According to r2SCAN+rVV10, Sm3Mg2N5S2 [P4/nmm] has a shear modulus of 34 GPa and a Young's modulus of 82 GPa.

At the r2SCAN level, NaThO(BO3) [P-6m2] shows a density of 5.56 g/cm³, an energy above competing phases of 111 meV/atom and a cohesive energy of 6.59 eV/atom.

According to r2SCAN+U, with Eu³⁺ and U = 5 eV, KEuO2 [R-3m] (U: 5, valence: 3) has a position of the highest filled 4f level by r2SCAN+U of -3.5 eV and a position of the lowest empty 4f level by r2SCAN+U of 2.3 eV.

According to r2SCAN, TiAl2 [P6/mmm] has a density of 3.54 g/cm³, an energy above competing phases of 131 meV/atom, a cohesive energy of 4.30 eV/atom and a states at Fermi level of 0.78 per eV per atom. In the lab, TiAl2 (I41/amd) shows a density of 3.512 g/cm³ (X-ray density).

At the HSE06 level, AgInS$_{2}$ (silver indium disulfide) [#166] shows a formation energy of -0.47 eV per atom.

According to r2SCAN+rVV10, Ti$_{3}$TaC$_{3}$O$_{2}$ [#156] has a volume of 10.8 Å³ per atom.

At the LDA against the same mixture level, Mn$_{11}$SiO$_{24}$ [#3] (compare: mixture) shows an energy in LDA above the mixture of its competing phases of 17 meV per atom.

According to r2SCAN, the rhodium manganese silicide Rh$_{2}$MnSi [#51] has a theoretical band gap of 0.00 eV.

At the r2SCAN+U level, BiCoAsO6 [P312] shows a density of 7.02 g/cm³ and an energy above competing phases of 56 meV/atom.

At the PBE level, CrHfTaO6 [P312] shows a formation energy of -2.77 eV per atom.

At the r2SCAN+rVV10 level, the rubidium iron tantalum sulfide RbFe$_{2}$TaS$_{4}$ [#8] shows a volume of 27.6 Å³ per atom.

At the HSE06 level, KPbBi [P63mc] shows a theoretical band gap of 0.38 eV.

At the PBEsol level, the potassium barium niobium oxide KBaNbO$_{4}$ [#12] (compare: mixture) shows a volume in PBEsol of 18.13 Å³ per atom and a formation energy in PBEsol of -2.678 eV per atom.

At the r2SCAN level, the barium cobalt oxide BaCoO$_{2}$ [#74] shows a density of 5.83 g/cm³, a cohesive energy of 4.98 eV/atom and a states at Fermi level of 0.255 per eV per atom.

At the r2SCAN+rVV10 level, YInSe2Br2 [Pmm2] shows a density of 4.92 g/cm³, an energy above competing phases of 82 meV/atom and a cohesive energy of 4.01 eV/atom.

According to PBE, KScSi2O6 [C2/c] has a density of 3.15 g/cm³, an energy above competing phases of -3 meV/atom and a cohesive energy of 6.16 eV/atom.

According to vdW-DF3-opt2, B$_{2}$Se$_{2}$S [#63] has a density of 3.55 g/cm³ and an energy above competing phases of 159 meV/atom.

At the r2SCAN+rVV10 level, CuCrS2 [R3m] shows a magnetic moment of 0.00 μB per atom.

At the r2SCAN level, the scandium magnesium hydride ScMgH$_{4}$ [#123] shows a density of 2.29 g/cm³, an energy above competing phases of 55 meV/atom, a cohesive energy of 2.97 eV/atom and a states at Fermi level of 0.19 per eV per atom.

According to r2SCAN, K2ZnSn [Cmcm] has a volume of 35.5 Å³ per atom.

According to r2SCAN, the Lu-Ir-Sn compound LuIrSn [#189] has a theoretical band gap of 0.00 eV.

At the r2SCAN+rVV10 level, Na$_{2}$Mg(CO$_{3}$)$_{2}$ [#148] shows a shear modulus of 43 GPa and a Young's modulus of 110 GPa.

According to r2SCAN, NiP$_{2}$ (nickel diphosphide) [#2] has a formation energy of -0.32 eV per atom. As measured, NiP2 (C2/c) has a formation enthalpy of -129 kJ/mol (powder, thermochemical tables).

According to r2SCAN+U, NiMnF8 [Imm2] has a formation energy of -1.92 eV per atom.

At the AFQMC on cohesion (with the RPA's size correction) level, Li2BeSiO4 [C2221] shows a cohesive energy by AFQMC of 5.70 eV per atom and a share of the cohesive energy that comes from correlation of 28 %.

At the r2SCAN+D4 level, Ag$_{3}$PS$_{3}$ [#160] shows a magnetic moment of 0.00 μB per atom.

At the r2SCAN level, 6H-perovskite Ba$_{4}$Sb$_{2}$O$_{9}$ [#194] shows a density of 5.87 g/cm³, an energy above competing phases of 16 meV/atom and a cohesive energy of 5.06 eV/atom.

According to G0W0 from HSE06, chalcopyrite cadmium silicon diarsenide (start: HSE06) has a least direct gap by G0W0 from HSE06 of 1.77 eV and an excess of the least direct gap over the band gap by G0W0 from HSE06 of 0.00 eV. In experiments on it, the band gap is 1.55 eV.

According to HSE06, Li15Lu16AuO32 [Cm] has a magnetic moment of 0.00 μB per atom.

At the r2SCAN+U level, the barium bismuth cobalt oxide Ba$_{2}$BiCoO$_{6}$ [#136] shows a density of 7.54 g/cm³ and an energy above competing phases of 20 meV/atom.

According to HSE06, the cesium cadmium arsenide CsCd$_{4}$As$_{3}$ [#123] has a theoretical band gap of 0.84 eV.

At the PBE level, the lithium lanthanum germanide LiLaGe [#186] shows a volume of 23.6 Å³ per atom.